- sulfur diiodide (SI$_{2}$) in P4$_{2}$/mnm: rSCAN calculated lowest direct band-gap energy E$_{dir}$ 1.230 eV
- Ga2AlPAs2 in Cm, -1% biaxial strain in the (001) plane: HSE06@PBE calculated lowest direct band-gap energy E$_{dir}$ 2.203 eV
- VInSr$_{2}$O$_{6}$ in Fm$\bar{3}$m: LDA calculated lowest direct band-gap energy E$_{dir}$ 1.676 eV
- PbSO3 in P21/m, +2% uniaxial strain along [001]: PBE calculated lowest direct band-gap energy E$_{dir}$ 3.316 eV
- thallium chloride (TlCl) in Pm$\bar{3}$m, lattice parameters set to TlBr values: B3PW91 calculated lowest direct band-gap energy E$_{dir}$ 3.311 eV [measured: unstrained TlCl (Pm-3m): smallest direct gap 3.42 eV]
- rock salt yttrium nitride: PBEsol (remark: doubtful: the gap is so narrow that the bands may be crossed or inverted) calculated lowest direct band-gap energy E$_{dir}$ 0.444 eV [measured: smallest direct gap 1.45 eV (powder, optical absorption edge)]
- zinc blende magnesium telluride: LDA (VWN) calculated lowest direct band-gap energy E$_{dir}$ 2.089 eV [measured: band gap 3.5 eV (quoted in the Experimental column of Table 1)]
- WHfO$_{5}$ in Pm, +3.6% [010]/[001] shear strain: GLLB-SC calculated lowest direct band-gap energy E$_{dir}$ 3.476 eV
- ZnCdMgO$_{3}$ in P2$_{1}$, biaxially strained by +3% in the (001) plane: HSE06@PBE calculated lowest direct band-gap energy E$_{dir}$ 2.595 eV
- molybdenum trioxide-II in P2$_{1}$/m, +0.8% uniaxial deformation along [010]: HSE06@PBE calculated lowest direct band-gap energy E$_{dir}$ 4.273 eV [measured: MoO3 (orthorhombic alpha-MoO3, Pnma): smallest direct gap 3.2 eV (nanostructure, diffuse reflectance spectroscopy)]
- ordered Sc$_{0.8}$Al$_{0.1}$In$_{0.1}$N in P2/m, biaxially strained by +1.5% in the (001) plane: PBE calculated lowest direct band-gap energy E$_{dir}$ 0.367 eV
- AlYN$_{2}$ in P3m1, lattice parameters set to InAlN$_{2}$ values: r2SCAN calculated lowest direct band-gap energy E$_{dir}$ 2.990 eV